Simulation summary

We ran SevenNet-l3i5 (machine-learned potential) on Cd6S2SeTe3 (P3m1, no. 156) (-1% uniaxial strain along [0001]) and found that its atomic volume is 31.6 Å³ per atom.

When LuAgPb (P63mc) is calculated with PET-OMat-S (machine-learned potential), the atomic volume is 24.4 Å³ per atom.

When Pb2RuTaO6 (P4/mmm) is calculated with rMS-RPBEl, the atomic volume is 13.2 Å³ per atom.

We ran MACE-MPA-0 (machine-learned potential) on LuCuO2 (R-3m, no. 166) and found that its atomic volume is 14.7 Å³ per atom.

When V3WCN2 (Imm2, no. 44) (+1.2% biaxial strain in the (010) plane) is calculated with r2SCAN, the atomic volume is 10.2 Å³ per atom.

We ran WC on Sn3SeTe2 (I4/mmm, no. 139) and found that its atomic volume is 29.4 Å³ per atom.

We ran PBEsol on La2Cu2PbSn (P-6m2) and found that its atomic volume is 24.5 Å³ per atom.

We ran HSE06 on V2CrFe (Fm-3m, no. 225) and found that its atomic volume is 11.6 Å³ per atom.

When CoPdNiSi6 (P3m1, no. 156) is calculated with r2SCAN, the atomic volume is 13.7 Å³ per atom.

We ran PBEsol on ordered Ge0.875Si0.125 (Cm, no. 8) (+0.75% uniaxial strain along [100]) and found that its atomic volume is 22.7 Å³ per atom.

We ran AM05 on ZrPdGe (P63mc, no. 186) and found that its atomic volume is 17.3 Å³ per atom.

Measurements on Ir (Fm-3m) find a volume of 14.15 Å³/atom (diffraction). When iridium is calculated with AM05, the atomic volume is 14.0 Å³ per atom.

When C16H8F6O6S2 (P-1) is measured, the volume is 11.34 Å³/atom (100 K, diffraction). We ran HSE06+D3 on C16H8F6O6S2 (P-1, no. 2) and found that its atomic volume is 11.3 Å³ per atom.

As measured, Ba2Fe2OSe2F2 (I4/mmm) has a volume of 19.08 Å³/atom (293 K, diffraction). When Ba2Fe2OSe2F2 (I4/mmm, no. 139) is calculated with HSE06, the atomic volume is 19.4 Å³ per atom.

We ran OFR2 on SnCdTeSe (P4/mmm, no. 123) and found that its atomic volume is 26.7 Å³ per atom.

We ran PBEsol on SbNiF6 (R-3, no. 148) and found that its atomic volume is 15.0 Å³ per atom.

When Hg3S2Se (R3m, no. 160) is calculated with Stillinger-Weber (force field), the atomic volume is 26.1 Å³ per atom.

When ordered Mg0.25Zn0.75S0.75Te0.25 (P3m1, no. 156) is calculated with PBEsol, the atomic volume is 22.2 Å³ per atom.

When Y3HfO (Pm-3m, no. 221) is calculated with SevenNet-l3i5 (machine-learned potential), the atomic volume is 21.9 Å³ per atom.

As measured, unstrained SiO2 (P6222) has a volume of 13.23 Å³/atom (diffraction). When β-quartz silicon(IV) oxide (+0.8% uniaxial strain along [0001]) is calculated with optB88-vdW, the atomic volume is 13.8 Å³ per atom.

Experiment gives unstrained HgS (F-43m) a volume of 25.05 Å³/atom (diffraction). We ran MACE-MPA-0 (machine-learned potential) on beta-mercury(II) sulfide (-0.75% biaxial strain in the (001) plane) and found that its atomic volume is 27.0 Å³ per atom.

We ran PBEsol on chalcopyrite cadmium germanium diarsenide and found that its atomic volume is 25.1 Å³ per atom.

We ran PET-MAD-S 1.6 (machine-learned potential) on MoPd4 (I4/mmm, no. 139) and found that its atomic volume is 14.9 Å³ per atom.

We ran PET-OMAD-S (machine-learned potential) on Cs4InCuAs2 (C2/m, no. 12) and found that its atomic volume is 34.7 Å³ per atom.